Task: estimate the DFT-PBE result for PdRb2Te2 (space group No. 71) (+3% biaxial strain in the (001) plane).
Answer: volume per atom 38.9 Å³ per atom

Task: estimate the DFT-PBE result for Au3RbSe2 (space group No. 164) (+1.5% uniaxial strain along [0001], other dimensions held).
Answer: computed electronic band gap 1.76 eV

Q: What does DFT-PBE give for Pb3GeSn2 (space group Imm2) (+4.5% shear strain between [100] and [010])?
A: The computed electronic band gap is 0.00 eV.

Q: What does GFN1-xTB (tight binding) give for alpha-N4Si3 (-2.25% biaxial strain in the (0001) plane, other dimensions held)?
A: The computed E_g (direct) is 5.160 eV.
In the lab, unstrained N4Si3 (P31c) shows an optical gap of 5.6 eV (powder, diffuse reflectance edge).

Q: What does DFT-PBE give for Li2O2Pb (space group No. 15) (remark: without LO-TO splitting)?
A: The highest Γ-point phonon frequency is 744 cm⁻¹.

Q: What does DFT-PBEsol give for HfZr3O8 (space group P-42m) (-2% biaxial strain in the (110) plane) (remark: doubtful)?
A: The frequency of the lowest Γ-point optical mode (negative values denote imaginary frequencies) is 54.90 cm⁻¹.

Q: What does GFN1-xTB (tight binding) give for BeGa2O4 (space group No. 11) (+3.6% biaxial strain in the (001) plane, other dimensions held) (remark: without LO-TO splitting)?
A: The highest Γ-point phonon frequency is 627 cm⁻¹.

Task: estimate the PBE+D3(BJ) result for BiSb3SeTe5 (space group No. 160) (-1% biaxial strain in the (0001) plane) (remark: doubtful: the gap is so narrow that the bands may be crossed or inverted).
Answer: computed electronic band gap 0.02 eV

Q: What does DFT-PBE give for LuNbO4 (space group No. 115) (at 2.5 GPa)?
A: The volume per atom is 11.3 Å³ per atom.

Q: What does DFT-PBE give for K3Au3Sb2 (space group R-3m) (-1.5% uniaxial strain along [0001])?
A: The frequency of the lowest Γ-point optical mode (negative values denote imaginary frequencies) is 27.58 cm⁻¹.

Task: estimate the SevenNet-0 (machine-learned potential) result for AlCu6Sn (space group No. 25) (+1.5% uniaxial strain along [001]).
Answer: volume per atom 13.5 Å³ per atom

Q: What does DFT-PBE give for a two-dimensional (2D) nanosheet of ordered ZrS0.25Se1.75?
A: The average nearest-neighbor distance is 2.667 Å, the vertical distance between the top and bottom atoms is 3.228 Å, the a is 3.787 Å, the b-axis lattice constant is 13.10 Å and the average nearest-neighbor distance at the 6-coordinate Zr site is 2.688 Å.

Task: estimate the Stillinger-Weber (force field) result for zinc-blende SZn (space group No. 216) (-1.5% biaxial strain in the (001) plane).
Answer: elastic strain energy 2.738 meV atom⁻¹ and mean biaxial stress (tension positive) -1.597 GPa

Q: What does PET-MAD-S 1.6 (machine-learned potential) give for Mg2CdCaS4 (space group Cm) (remark: without LO-TO splitting)?
A: The highest Γ-point phonon frequency is 339 cm⁻¹.

Q: What does GFN1-xTB (tight binding) give for ordered Ge0.25Si0.75C (space group No. 156) (-1.5% biaxial strain in the (0001) plane, other dimensions held)?
A: The elastic strain energy is 8.370 meV atom⁻¹ and the mean biaxial stress (tension positive) is -7.989 GPa.

Task: estimate the DFT (LDA) result for a sheet of InS.
Answer: effective mass of electrons 0.23 m₀